{"formula": "Zn3SeTe2", "sg": "I-4m2", "xc": "r2SCAN", "average volume per atom [Å³/atom]": 26.4}
{"formula": "monoclinic Ni2Pd2GeSi3", "sg": "Pm", "case": "-0.5% biaxial strain in the (001) plane", "xc": "SevenNet-l3i5 (machine-learned potential)", "average volume per atom [Å³/atom]": 14.0}
{"formula": "Sr2TiNbO6", "sg": "P4/mmm", "case": "+1.5% biaxial strain in the (001) plane", "xc": "PET-OMat-S (machine-learned potential)", "average volume per atom [Å³/atom]": 13.3}
{"formula": "ZrTiS4", "sg": "P-4m2", "case": "at 8 GPa", "xc": "RPBE", "average volume per atom [Å³/atom]": 18.5}
{"formula": "hexagonal MoWS2Se2", "sg": "P-6m2", "case": "-4.5% biaxial strain in the (0001) plane", "xc": "LDA", "average volume per atom [Å³/atom]": 16.9}
{"formula": "Cs2SiP2", "sg": "Ibam", "xc": "PBEsol", "average volume per atom [Å³/atom]": 31.9, "expt.": "volume = 32.66 Å³/atom (diffraction)"}
{"formula": "orthorhombic Sn2CuAu", "sg": "Pnnm", "xc": "PBE", "average volume per atom [Å³/atom]": 21.6}
{"formula": "tetragonal MnNaAs", "sg": "P4/nmm", "case": "+1.2% biaxial strain in the (110) plane", "xc": "PBEsol", "average volume per atom [Å³/atom]": 19.4, "expt.": "unstrained MnNaAs (P4/nmm): volume = 20.87 Å³/atom (diffraction)"}
{"formula": "orthorhombic VTiO4", "sg": "Pnc2", "xc": "PBEsol", "average volume per atom [Å³/atom]": 9.9}
{"formula": "orthorhombic RuZrSr2O6", "sg": "Amm2", "case": "at 2 GPa", "xc": "PET-OMat-S (machine-learned potential)", "remark": "doubtful", "average volume per atom [Å³/atom]": 13.4}
{"formula": "AgInTe2", "sg": "P4/mmm", "xc": "PBEsol", "average volume per atom [Å³/atom]": 26.2, "expt.": "AgInTe2 (I-42d): volume = 33.02 Å³/atom (diffraction)"}
{"formula": "orthorhombic Sn3HfO8", "sg": "Fmm2", "case": "at 3 GPa", "xc": "PBE", "remark": "doubtful: it relaxed to a cell whose proportions differ from the given one's by over 8%", "average volume per atom [Å³/atom]": 27.8}
{"formula": "wurtzite aluminium antimonide", "case": "+1% biaxial strain in the (10-10) plane", "xc": "PBEsol", "average volume per atom [Å³/atom]": 29.5, "expt.": "unstrained AlSb (F-43m): volume = 28.86 Å³/atom (diffraction)"}
{"formula": "tetragonal AlCo2Nb", "sg": "P4/mmm", "xc": "SevenNet-l3i5 (machine-learned potential)", "average volume per atom [Å³/atom]": 13.0}
{"formula": "trigonal SrSiCO", "sg": "P3m1", "xc": "PBEsol", "average volume per atom [Å³/atom]": 17.2}
{"formula": "orthorhombic Co3Ca2LiO6", "sg": "Fmmm", "xc": "PBE+U", "average volume per atom [Å³/atom]": 11.6}